{"compound": "rock-salt TiC", "space_group": "Fm-3m", "system": "(001) surface, 8.6 Å film", "method": "revPBE", "remark": "doubtful: it includes the strain energy of another functional's geometry", "surface energy [J/m²]": 1.49, "lab value": "TiC (Fm-3m): mean surface energy 1.19 J/m² (polycrystal)"}
{"compound": "trigonal Cd3S2Se", "space_group": "P-3m1", "system": "(11-20) surface plane, 5.8-Å-thick slab", "method": "DFT-LDA", "work function [eV]": 5.24}
{"compound": "monoclinic BiSbSeTe2", "space_group": "Cm", "system": "neutral Sb monovacancy (site 1 of 2), 30-atom supercell, referenced to the pure elements", "method": "rev-vdW-DF2", "formation energy [eV]": 1.93}
{"compound": "trirutile MgTa2O6", "system": "(001) surface plane, 9.2-Å-thick slab", "method": "HSE06@PBE", "theoretical band gap [eV]": 4.60, "lab value": "MgTa2O6 (P42/mnm): optical gap 4.28 eV (at an unstated temperature, from the absorption edge in transmission, on a single crystal)"}
{"compound": "orthorhombic WMo3Te8", "space_group": "Imm2", "method": "rev-vdW-DF2", "lattice constant a [Å]": 3.535, "lattice constant b [Å]": 28.13, "lattice constant c [Å]": 6.123}
{"compound": "triclinic AlInGa6N8", "space_group": "P1", "method": "WC", "remark": "doubtful: it includes the strain energy of another functional's geometry", "formation energy [eV per atom]": -0.54}
{"compound": "orthorhombic FeTeSe", "space_group": "Pmn21", "system": "(100) surface plane, 9.4-Å-thick slab", "method": "DFT (PBE)", "remark": "doubtful", "work function [eV]": 4.86}
{"compound": "Si-I", "system": "(111) surface plane, H-passivated thin film, t = 18.8 Å", "method": "DFT (PBEsol)", "ionization energy [eV]": 4.68}
{"compound": "tetragonal WRuN", "space_group": "P4/nmm", "system": "(100) surface plane, 4.2-Å-thick slab", "method": "vdW-DF-C09", "remark": "doubtful: it includes the strain energy of another functional's geometry", "surface energy [J/m²]": 2.87}
{"compound": "trigonal ScIn2Al3N6", "space_group": "P31m", "method": "PET-OMat-S (machine-learned potential)", "formation energy [eV per atom]": -0.89}
{"compound": "rhombohedral SnBiSbTe4", "space_group": "R3m", "system": "isolated sheet, number of layers: 2", "method": "HSEsol", "theoretical band gap [eV]": 0.65}
{"compound": "alpha-SnS", "space_group": "Pnma", "system": "biaxially strained by +2.4% in the (100) plane", "method": "rVV10", "lattice constant a [Å]": 11.33, "lattice constant b [Å]": 4.162, "lattice constant c [Å]": 4.541, "lab value": "SnS (Pnma): a = 11.2, b = 3.987, c = 4.334 Å (diffraction, on the paper's own axes)"}
{"compound": "tetragonal TiTaAl6", "space_group": "P4/mmm", "method": "DFT (PBEsol)", "density of states within about 0.4 eV of the Fermi level [states/eV per atom]": 0.305}
{"compound": "monoclinic CuNi2I6", "space_group": "C2/m", "system": "isolated sheet, number of layers: 2", "method": "DFT (PBE)", "remark": "not the ground state; doubtful: it includes the strain energy of another functional's geometry", "cleavage energy [J/m²]": -0.10}
{"compound": "rhombohedral Li2TaNbO6", "space_group": "R3", "method": "DFT (PBE)", "lattice constant a [Å]": 5.250, "lattice constant c [Å]": 14.45, "density [g/cm³]": 5.541, "mean distance to the nearest neighbour [Å]": 1.960, "mean distance from Li to its 6 nearest neighbours [Å]": 2.231}
{"compound": "BiSb", "space_group": "P21/m", "system": "(010) surface, 9.0 Å film", "method": "rVV10", "work function [eV]": 4.28}